LDA predicts that the (11-20) surface of wurtzite AlP in P63mc (5.8 Å film) has an ionization energy of 5.94 eV.

HSE06 predicts that the zinc-blende mercury selenide(110) surface in F-43m, #216 (4.3 Å film) has an ionization energy of 5.85 eV. Experimentally, HgSe (F-43m) has an ionisation energy of 5.8 eV (photoelectric threshold).

HSE06@PBE predicts that the InAlP2(11-20) surface in P3m1, #156 (14.0 Å film) has an ionization energy of 5.73 eV.

PBE+D3 gives the GeSiO4(110) surface in C2221, #20 (5.1 Å film) an ionization energy of 8.37 eV.

LDA gives a 2D sheet of rhombohedral molybdenum disulphide (3 layers) (remark: doubtful) an ionization energy of 5.41 eV. Experimentally, MoS2 (2H monolayer, P63/mmc) has an ionisation energy of 6.02 eV (monolayer, UPS).

revPBE gives the In2NAs(11-20) surface in P3m1, #156 (3.9 Å film) an ionization energy of 4.87 eV.

r2SCAN gives the ScGaAlN3(010) surface in Imm2, #44 (8.8 Å film) an ionization energy of 4.65 eV.

LDA predicts that the B2 potassium chloride(110) surface in Pm-3m, #221 (13.2 Å film) has an ionization energy of 5.78 eV. Measurements on KCl (phase not stated) find an ionisation energy of 8.6 eV (valence band below vacuum level, electron absorption).

PBE predicts that a 2D sheet of BiSbSeS2 has an ionization energy of 5.78 eV.

PBE+D3(BJ) gives a sheet of InGaSSe in P3m1 (4 layers) (remark: doubtful) an ionization energy of 6.06 eV.

r2SCAN+rVV10 predicts that a 2D sheet of Bi3SbSeTe5 in Cm, #8 (1 layer) (remark: doubtful) has an ionization energy of 5.62 eV.

PBEsol predicts that the (010) surface of Sc2S3 in C2/m (5.5 Å film) has an ionization energy of 5.28 eV.